Calculated properties

We ran PBEsol on orthorhombic BaNiO2 [Cmcm] and found that its V/N is 15.3 Å3/atom. When it is measured, the volume is 15.58 Å³/atom (diffraction).
We ran PET-OMAD-S (machine-learned potential) on orthorhombic Ti4CN3 [Cmmm] (+1.6% strain applied along the [010] axis) and found that its V/N is 9.5 Å3/atom.
We ran r2SCAN on orthorhombic Nb2WHfO8 [Cmmm] and found that its V/N is 11.9 Å3/atom.
We ran MACE-MPA-0 (machine-learned potential) on hexagonal Nb4GaC2P [P-6m2] (pressurized to 3 GPa) and found that its V/N is 14.1 Å3/atom.
We ran PBEsol on trigonal PtNiCu2Al6 [P3m1] and found that its V/N is 14.7 Å3/atom.
When Au3Sn [Pmmn] is calculated with MACE-MPA-0 (machine-learned potential), the V/N is 19.7 Å3/atom.
We ran r2SCAN on trigonal ordered In0.5Ga0.5P [P3m1] (ε_biax = +0.75% in the (0001) plane) and found that its V/N is 23.2 Å3/atom.
We ran r2SCAN on cubic CoPtPdCu [F-43m] and found that its V/N is 13.5 Å3/atom.
We ran MACE-MPA-0 (machine-learned potential) on tetragonal SrO2 [I4/mmm] (+2% strain applied along the [100] axis) and found that its V/N is 14.9 Å3/atom. Measurements on unstrained SrO2 (I4/mmm) find a volume of 13.76 Å³/atom (diffraction).
When C3H6Cl6Si3 [P-1] (at 2 GPa) is calculated with r2SCAN+D3(BJ), the V/N is 14.6 Å3/atom. When C3H6Cl6Si3 (P-1) at ambient pressure is measured, the volume is 17.37 Å³/atom (293 K, diffraction).
When tetragonal MgZnGeSiAs4 [I-4] is calculated with r2SCAN, the V/N is 23.0 Å3/atom.
When tetragonal La2CrIr3P4 [P-4m2] is calculated with r2SCAN, the V/N is 17.2 Å3/atom.
When tetragonal Ti2Ag2CoCuAl2 [P-4m2] is calculated with r2SCAN (remark: doubtful), the V/N is 14.8 Å3/atom.
When D022 NbAl3 is calculated with r2SCAN, the V/N is 15.7 Å3/atom.
We ran PET-OMat-S+D3(BJ) (machine-learned potential) on monoclinic C3H3BrN2S3 [P21/m] (ε_biax = -1.5% in the (001) plane) and found that its V/N is 15.9 Å3/atom.
When Y5ScIr3Pd3 [Imm2] is calculated with MACE-MPA-0 (machine-learned potential), the V/N is 20.3 Å3/atom.
When tetragonal Cs2NaVClF5 [I4mm] (spin-paired calculation) is calculated with PBEsol, the V/N is 18.6 Å3/atom.
When rhombohedral MnRu2Ga [R-3m] (ε_biax = -0.75% in the (10-10) plane) is calculated with PBEsol, the V/N is 12.8 Å3/atom.
We ran r2SCAN on hexagonal RbSc2TlSe4 [P-6m2] and found that its V/N is 26.9 Å3/atom.
We ran MACE-MPA-0 (machine-learned potential) on triclinic ScNb2O6 [P-1] and found that its V/N is 12.3 Å3/atom.
When orthorhombic Ni3Mn3Ga2 [Pmmm] is calculated with MACE-MPA-0 (machine-learned potential) (remark: not the ground state; doubtful: it relaxed to a cell whose proportions differ from the given one's by over 8%), the V/N is 12.7 Å3/atom.
We ran PBEsol on orthorhombic In3AlP2Sb2 [Amm2] and found that its V/N is 28.1 Å3/atom.
We ran PET-OMat-S (machine-learned potential) on trigonal MgCu3S3Te [P3m1] and found that its V/N is 20.8 Å3/atom.
We ran AM05 on B2 CoGa [Pm-3m] and found that its V/N is 11.4 Å3/atom. In experiments on it, the volume is 11.92 Å³/atom (diffraction).
When MgGe2 [P42/mnm] is calculated with rev-vdW-DF2, the V/N is 25.3 Å3/atom.
When chalcopyrite CuGaTe2 (+0.5% strain applied along the [110] axis) is calculated with PBEsol, the V/N is 26.8 Å3/atom.
We ran MACE-MPA-0 (machine-learned potential) on tetragonal Ta5Ni [P4/mmm] and found that its V/N is 17.0 Å3/atom.
When tetragonal WIn2OF5 [I4mm] is calculated with SevenNet-l3i5 (machine-learned potential), the V/N is 20.9 Å3/atom.
We ran r2SCAN on tetragonal Sr2ZrPdO6 [P4/mmm] (ordered, space group P4/mmm, 33% unlike pairs) and found that its V/N is 13.4 Å3/atom.
We ran r2SCAN on rhombohedral Ti2CuAl2 [R3m] (-1% strain applied along the [0001] axis) and found that its V/N is 15.6 Å3/atom.
We ran r2SCAN on monoclinic Ag2SiS3 [Cc] and found that its V/N is 21.1 Å3/atom.
We ran PET-MAD-S 1.6 (machine-learned potential) on hexagonal ordered InSb0.5As0.5 [P-6m2] and found that its V/N is 25.8 Å3/atom.